Calculated properties

Within DFT-LDA, 2H-NbSe2 (+1% [11-20] uniaxial strain) is found to have a D(E) averaged from about 0.2 eV below to about 0.2 eV above EF of 0.937 states/eV per atom, an energy relative to the unstrained structure of 0.785 meV per atom and a tension-positive uniaxial stress of 1.228 GPa.

SrCu2SiTe4 (I222) was studied in B3PW91, where its volume equals 29.9 A^3/atom.

Within RPA@r2SCAN, cubic ZrS (F-43m, cubic) (remark: doubtful: it includes the strain energy of another functional's geometry) is found to have an E_form of -1.08 eV/atom.

Within r2SCAN meta-GGA, orthorhombic Al2Ga3InN6 (C222, orthorhombic) is found to have a volume of 11.7 A^3/atom.

Within r2SCAN+D3(BJ), monoclinic C6H10S2 (P21/c, monoclinic) (biaxial ε∥ = -1.5%, (001) plane) is found to have a harmonic average of the effective mass of holes over crystal directions of 1.290 m₀.

BaZn2 (Imma) was studied in DFT (PBEsol), where its computed band gap Eg equals 0.00 eV.

monoclinic SnGe4S5 (C2/m, monoclinic) was studied in DFT (PBEsol), where its mass density equals 4.748 g/cm3, its mean NN distance equals 2.628 Å, its a equals 12.72 Å, its unit-cell parameter b equals 3.826 Å, its unit cell dimension c equals 9.412 Å and its lattice angle β of the conventional cell equals 119.6 degrees.

Within r2SCAN meta-GGA, Ag2CuAl5 (Cmmm) (-2.25% biaxial strain in the (010) plane) is found to have an a of 5.437 Å, a unit-cell parameter b of 16.09 Å, a unit cell dimension c of 2.771 Å, a mass density of 5.672 g/cm3, a mean NN distance of 2.697 Å and a minimum first-shell distance around Al of 2.679 Å.

Within DFT-LDA, beta-U2N3 (remark: without LO-TO splitting) is found to have a top zone-centre optical mode of 473 cm^-1.

Within HSEsol+SOC, BaSiCl6 (Fm-3m) is found to have a computed band gap Eg of 4.30 eV.

Within MS0, monoclinic GeH2F2 (C2/m, monoclinic) (remark: doubtful) is found to have a harmonic average of the effective mass of holes over crystal directions of 2.312 m₀.

trigonal CdMgS2 (P3m1, trigonal) was studied in HSEsol, where its electron effective mass m* equals 0.21 m₀.

Within r2SCAN meta-GGA, tetragonal CdAuY4 (P4/mmm, tetragonal) is found to have an elastic stiffness coefficient c33 of 66.69 GPa, an elastic stiffness coefficient c44 of 35.81 GPa, a Poisson's ratio (Hill) of 0.307, a polycrystalline longitudinal elastic wave velocity vl of 3.661 km/s, a transverse wave speed cT in a polycrystalline solid of 1.931 km/s and a Debye temperature from elastic constants of 211.8 K.

Within r2SCAN meta-GGA, orthorhombic WVO4 (Pmn21, orthorhombic) (remark: doubtful) is found to have a volume of 11.5 A^3/atom.

Within MACE-MPA-0 (machine-learned potential), monoclinic InScN2 (Cm, monoclinic) is found to have a G_Hill of 103.7 GPa, an E_VRH of 258.4 GPa, a Poisson's ratio (Hill) of 0.246, a polycrystalline longitudinal elastic wave velocity vl of 6.957 km/s, a transverse wave speed cT in a polycrystalline solid of 4.037 km/s and a Debye temperature from elastic constants of 578.5 K.

Within r2SCAN+rVV10, rhombohedral NbBiPb2O6 (R3, rhombohedral) is found to have a volume of 15.7 A^3/atom.

AlVO4 (Cmcm) was studied in HSE06 hybrid DFT, where its electron effective mass m* equals 2.07 m₀.

tetragonal Ni3IrCa2P4 (P-4m2, tetragonal) (P = 4 GPa) was studied in DFT (PBEsol), where its computed band gap Eg equals 0.00 eV.

Within DFT (PBEsol), tetragonal Co6VGe (P4/mmm, tetragonal) (biaxial ε∥ = -0.5%, (001) plane) is found to have an a of 3.534 Å, a unit cell dimension c of 6.851 Å, a mass density of 9.258 g/cm3, a mean NN distance of 2.454 Å, a minimum first-shell distance around Co of 2.447 Å and a maximum distance from Co to its first-shell neighbors of 2.499 Å.

Within HSE12s, rhombohedral GaLuB2O6 (R-3, rhombohedral) is found to have a computed band gap Eg of 7.29 eV.

Within DFT (PBEsol), BeO (P42/mnm) (+1% biaxial strain in the (001) plane) is found to have an a of 4.660 Å, a unit cell dimension c of 2.678 Å, a mass density of 2.857 g/cm3, a mean NN distance of 1.622 Å, a minimum first-shell distance around Be of 1.622 Å and a maximum distance from Be to its first-shell neighbors of 1.683 Å. Experiment gives unstrained BeO (P42/mnm) a = 4.75, c = 2.47 Å (diffraction). Experiment gives unstrained BeO (beta, tetragonal, P42/mnm) a density of 2.69 g/cm³.

rhombohedral Ni9Y2Mg (R3m, rhombohedral) (biaxial ε∥ = +1.5%, (10-10) plane) was studied in HSEsol, where its computed band gap Eg equals 0.00 eV.

Within r2SCAN+D3(BJ), triclinic C10H12N2O8S2 (P-1, triclinic) (P = 2 GPa) is found to have an a of 6.738 Å, a unit-cell parameter b of 6.455 Å, a unit cell dimension c of 7.690 Å, a mass density of 1.864 g/cm3, a mean NN distance of 1.182 Å and a minimum first-shell distance around H of 1.036 Å.

tetragonal Ni2FeTa (P4/mmm, tetragonal) was studied in SevenNet-l3i5 (machine-learned potential), where its B0 equals 241 GPa.

orthorhombic Mg3S2Te (Immm, orthorhombic) was studied in TPSS, where its harmonic average of the effective mass of holes over crystal directions equals 0.417 m₀.

monoclinic NbHf2CrN4 (C2/m, monoclinic) was studied in BLYP, where its D(E) averaged from about 0.2 eV below to about 0.2 eV above EF equals 0.426 states/eV per atom, its spin polarization near EF equals 18.80 % and its maximum site-projected spin moment equals 2.203 μ_B.

Within HSE06 hybrid DFT, tetragonal InLa2O2 (I4/mmm, tetragonal) (biaxial ε∥ = -1.6%, (001) plane) is found to have a computed band gap Eg of 0.00 eV.

cubic RuCaSrBaO6 (F-43m, cubic) was studied in HSE06 hybrid DFT (remark: not the ground state), where its computed band gap Eg equals 0.00 eV.

cubic InFeRuTa (F-43m, cubic) was studied in DFT-LDA, where its D(E) averaged from about 0.2 eV below to about 0.2 eV above EF equals 0.243 states/eV per atom and its Fermi velocity averaged over the Fermi surface equals 2.261 10⁵ m/s.

Within r2SCAN meta-GGA, wolframite InTaO4 (P2/c) (-1% biaxial strain in the (010) plane) is found to have an a of 4.800 Å, a unit-cell parameter b of 5.873 Å, a unit cell dimension c of 5.127 Å, a mass density of 8.269 g/cm3, a mean NN distance of 1.962 Å and a minimum first-shell distance around In of 2.125 Å. When InTaO4 (wolframite, P2/c) is measured, a = 4.826, b = 5.775, c = 5.155 Å (powder XRD, on the paper's own axes).

Within HSE06 hybrid DFT, cubic HfPbS3 (Pm-3m, cubic) is found to have a computed band gap Eg of 1.40 eV.

tetragonal CoUPbBaO6 (P4/nmm, tetragonal) was studied in PBEsol+SOC, where its maximum site-projected spin moment equals 2.376 μ_B, its maximum magnitude of the site-projected orbital moment equals 0.163 μ_B and its ΔE relative to the F-43m configuration equals 40.88 meV per atom.